Calculations on Ti3VPt12 (P4/mmm) with r²SCAN yield a V/N of 15.0 Å3/atom. With r²SCAN, we obtain for BaPtGe2Si (I4mm) a V/N of 20.9 Å3/atom. With r²SCAN, we obtain for Co4Au2Si7 (No. 12) a V/N of 13.5 Å3/atom. With r2SCAN+rVV10, we obtain for C12H8CuN2O4 (No. 9) a V/N of 12.1 Å3/atom. With r²SCAN, we obtain for Rb2ZnF6 (No. 225) a V/N of 16.9 Å3/atom. With r²SCAN, we obtain for CeAmIn6 (No. 123) a V/N of 25.7 Å3/atom. Calculations on C24H24N10O8Zn (No. 2) with r2SCAN+rVV10 yield a V/N of 9.5 Å3/atom. Calculations on Fe14CoRu (No. 65) with r²SCAN yield a V/N of 11.9 Å3/atom. Calculations on Pt6CuZn3 (No. 11) with r²SCAN yield a V/N of 14.3 Å3/atom. Calculations on CaRhGa (P4/nmm) with r²SCAN yield a V/N of 21.0 Å3/atom. With r²SCAN, we obtain for Sc2TiIn (No. 63) a V/N of 21.8 Å3/atom. Calculations on Na2HgGeS4 (No. 82) with r2SCAN+rVV10 yield a V/N of 24.4 Å3/atom. With r²SCAN, we obtain for Rb2AgCaF6 (No. 123) a V/N of 17.1 Å3/atom. Measurements on Ag9In4 (P-43m) find a volume of 18.78 Å³/atom (diffraction). With r²SCAN, we obtain for gamma-Ag9In4 a V/N of 18.8 Å3/atom. With r²SCAN, we obtain for Cs2LiFeH6 (P-3m1) a V/N of 15.9 Å3/atom. With r²SCAN, we obtain for VMo2Si6 (No. 21) a V/N of 13.1 Å3/atom. With r²SCAN, we obtain for Cs3KHg2H8 (P-3m1) a V/N of 22.8 Å3/atom. Calculations on SrCuZnGa2 (I-4m2) with r²SCAN yield a V/N of 19.5 Å3/atom. With r²SCAN, we obtain for NiPt2B (No. 62) a V/N of 12.2 Å3/atom. With r2SCAN+U, we obtain for Rb2GaNp3O12 (No. 12) a V/N of 17.1 Å3/atom. With r²SCAN, we obtain for Cu12Al3Si (P4/mmm) a V/N of 11.9 Å3/atom. Calculations on FrTl(SeO4)2 (R-3) with r²SCAN yield a V/N of 18.2 Å3/atom. Calculations on Y4PtZn3 (No. 123) with r²SCAN yield a V/N of 22.2 Å3/atom. Calculations on TaPd9Al2 (No. 123) with r²SCAN yield a V/N of 14.8 Å3/atom.